[r2SCAN+U] NiPdF₆ [#148], (0001) surface plane, terminated by a half-occupied layer of Ni, with 3 F beneath, from the bulk band edges: electron affinity (EA) = 8.33 eV
[r2SCAN+rVV10] rock-salt SrSe [#225], (110) surface plane, SrSe-terminated, with SrSe beneath, from the bulk band edges: electron affinity (EA) = 2.24 eV [measured: SrSe (Fm-3m): electron affinity 1.77 eV (temperature dependence of conductivity and thermionic emission)]
[DFT-r2SCAN] KTi2H2F11 [P-1], (100) surface, ending in 2 F over F, from the bulk band edges: electron affinity (EA) = 5.13 eV
[DFT-HSE06] AgInSeS [#24], (110) surface plane, S-terminated, with AgIn beneath, from the bulk band edges: electron affinity (EA) = 4.97 eV
[DFT-HSE06] anapaite (Ca₂Fe(PO₄)₂·4H₂O), (100) surface plane, O-terminated, with H beneath, from the bulk band edges: electron affinity (EA) = 1.10 eV
[DFT-r2SCAN] Zn₂V₂O₇ [#2], (01-1) surface plane, O-terminated, with 2 O beneath, from the bulk band edges: electron affinity (EA) = 4.98 eV
[r2SCAN+rVV10] TeSe2 [C2/m], (111) surface, ending in TeSe2 over TeSe2, from the bulk band edges: electron affinity (EA) = 4.23 eV
[DFT-HSE06] monoclinic wolframite-type CuWO₄, (011) surface plane, O-terminated, with Cu beneath, from the bulk band edges: electron affinity (EA) = 4.16 eV
[DFT-r2SCAN] Mg2Ti3O8 [C2/m], (110) surface, ending in O over O and MgTi, from the bulk band edges: electron affinity (EA) = 4.25 eV
[DFT-r2SCAN] Ag2ZnSiO4 [Pc], (010) surface, ending in O over AgZnO, from the bulk band edges: electron affinity (EA) = 5.04 eV
[DFT-r2SCAN] ordered FeSe₁.₅S₀.₅ [#6], (001) surface plane, Se-terminated, with Fe and Se beneath, from the bulk band edges: electron affinity (EA) = 4.18 eV
[r2SCAN+U] SrCo₂(PO₄)₂ [#2], (001) surface plane, O-terminated, with Co beneath, from the bulk band edges: electron affinity (EA) = 4.20 eV